zinc-blende indium(III) nitride by GFN1-xTB (tight binding) -> average volume per atom 17.4 A^3/atom; vs measured: InN (P63mc): volume = 15.39 Å³/atom (diffraction)
CuGeSTe in R3m by PBEsol -> density of states within about 0.2 eV of the Fermi energy 0.400 states/eV per atom, ⟨v_F⟩ 6.998 10⁵ m/s
thallium monoselenide (TlSe) in P6₃/mmc, starting from the wurtzite structure by r²SCAN -> mass density 7.048 g/cm³, mean nearest-neighbour (NN) spacing 2.911 Å, unit cell dimension a 5.146 Å, c-axis length 5.823 Å, shortest distance between thallium and a neighbouring atom 2.911 Å; vs measured: TlSe (tetragonal, I4/mcm): density = 8.15 g/cm³
Al6MoO12 in R-3 by PBEsol -> elastic stiffness constant C33 359.3 GPa, elastic stiffness constant C44 143.5 GPa, Poisson's ratio (Hill) 0.279, v_L (polycrystal) 9.428 km/s, polycrystalline shear wave velocity 5.222 km/s, Debye temperature (elastic) 830.8 K
SnMoS₄ (tin molybdenum sulfide) in P6̄m2, +1% isotropic strain within the (0001) plane by PBE+D3(BJ) -> average volume per atom 19.8 A^3/atom
TaLi₂AsO₆ in R3, +2.4% biaxial (0001) strain at constant perpendicular cell length by PBE (remark: doubtful) -> hole conductivity effective mass (directional harmonic mean) 4.056 mₑ
Y6ScAlN8 in P2/m by PET-MAD-S 1.6 (machine-learned potential) -> average volume per atom 13.5 A^3/atom
Zr₃TiO₈ (zirconium titanium oxide) in Amm2 by PBE -> maximum first-shell O–neighbour separation r_max 2.091 Å